Calculated properties

Formula; Symmetry; Case; Method; Remark; Magnetization M [μB per atom]; observed
FeRh4Ge3; P4/mmm, tetragonal; -; r2SCAN; -; 0.51; -
Mn2Ge; P63/mmc; +4.5% shear strain between [0001] and [11-20]; HSE06; -; 2.77; -
LiRuF6; R-3, rhombohedral; -; PBEsol; -; 0.38; -
CeTeCl; P4/nmm; -; HSE06; -; 0.33; -
MnCo3; R-3m, rhombohedral; -; r2SCAN; -; 2.29; Co0.75Mn0.25 (alloy, Fm-3m): saturation moment per atom 0.5 μB (magnetisation)
Mn2HgSeTe2; Cm; -; r²SCAN+rVV10; not the ground state; 1.67; -
TiPt2Se4Te2; P-3m1, trigonal; uniaxial strain ε = -1% along [11-20]; PBEsol; -; 0.00; -
TlErTe2; R-3m, rhombohedral; -; PBEsol; not the ground state; 0.68; -
GdCuO2; P6_3/mmc, hexagonal; at p = 1.5 GPa; HSE06; -; 1.75; -
Heusler TaCo2Al; -; -2.25% (001) biaxial strain; LDA; -; 0.21; unstrained TaCo2Al (Fm-3m): saturation moment per atom 0.375 μB
MnCuSe2; P-4m2, tetragonal; -; SCAN+rVV10; -; 1.00; -
MnFe7N2; I4/mmm, tetragonal; -; LDA; not the ground state; 1.90; -
Al6MoWCo4; I4/mmm, tetragonal; -; PBEsol; -; 0.00; -
Fe2CoPtNi2; P4mm, tetragonal; -2.4% (110) biaxial strain; mTASK; -; 1.70; -
NiZnSn2O6; R3; -; LDA; -; 0.20; -
GdOF; P4/nmm, tetragonal; -; PBEsol+SOC; -; 2.32; -
L10 MnNi; -; -; HISS; -; 2.50; -
Fe2Al; I4/mmm; -; PBEsol; -; 1.19; -
Nb2Mn; I4/mcm, tetragonal; -; r²SCAN+rVV10; -; 0.48; -
Ni2AuAg; Fm-3m, cubic; -; AM05; -; 0.11; -
BeHgMnTe3; Imm2; -; HSE06; not the ground state; 0.83; -
Ir2Ni; P-3m1, trigonal; -; vdW-DF2; -; 0.00; -
β-MnB; -; +2% (100) biaxial strain; r²SCAN+rVV10; -; 1.04; unstrained MnB (orthorhombic FeB-type, Pnma): saturation moment per atom 0.915 μB (ceramic, 5 K, SQUID magnetic hysteresis)
ZrTiCo6Al4; I4/mmm, tetragonal; -; PBEsol; -; 0.08; -
MoTeS4; P2/m; +3% biaxial strain in the (100) plane, other dimensions held; LDA; -; 0.22; -
Mn2Mo; I4/mmm, tetragonal; -; r²SCAN+SOC; doubtful; 1.67; -
alpha-AuO2F6; -; -; PBEsol+SOC; -; 0.11; -
V3SnO8; Immm, orthorhombic; -; PBEsol; -; 0.25; -
TiMoS2Te2; P-6m2; -; LDA; -; 0.00; -
V3HfCN3; I4mm; on the lattice of Ti3HfCN3; HSE06; -; 0.58; -
L12 CrPd3; Pm-3m, cubic; +2.25% shear, axes [110] and [001]; PBEsol; not the ground state; 0.62; -
Co3PtN; Pm-3m; -; LDA (VWN); -; 0.97; -